Calculated properties

We ran PBE phonon scattering with HSE06-matched bands in an energy-diffusion equation on 1e15 cm⁻³ doped AlGaAsP of thickness 1.42 µm and found that its electron drift speed at breakdown is 0.619 10⁷ cm/s. When LaPdBi(0001) (P63/mmc) is calculated with r²SCAN+rVV10, the vacuum work function is 2.11 eV. We ran r²SCAN+rVV10 on the (310) surface of La4In (I4/m) and found that its vacuum work function is 2.95 eV. In experiments on NiCu2Zn (P4/mmm), the volume is 12.01 Å³/atom (diffraction). We ran DFT (r2SCAN) on NiCu2Zn (P4/mmm) and found that its mean atomic volume is 11.5 Å3/atom. In experiments on CaAlSiN3 (Cmc21), the density is 3.26 g/cm³ (Eu2+-activated phosphor). When CaAlSiN3 (Cc) is calculated with DFT (r2SCAN), the theoretical density is 3.25 g/cm3, the ΔE vs. competing phases is -27 meV atom⁻¹ and the E_coh per atom is 5.65 eV atom⁻¹. We ran r²SCAN on WS2 containing 10^17 Nb atoms/cm³, grown at 900 °C and anion richness 0.8 (0 = anion-poor, 1 = anion-rich) (remark: in holes, at the solubility limit) and found that its base-10 logarithm of the doping limit per cm³ is 20.74. When LiZn2AlTe4 (Pnma) is calculated with r²SCAN+rVV10, the ΔHf is -0.63 eV atom⁻¹. We ran DFT (r2SCAN) on BaCa2N2 (P-3m1) and found that its theoretical density is 4.08 g/cm3, its ΔE vs. competing phases is 72 meV atom⁻¹ and its E_coh per atom is 3.92 eV atom⁻¹.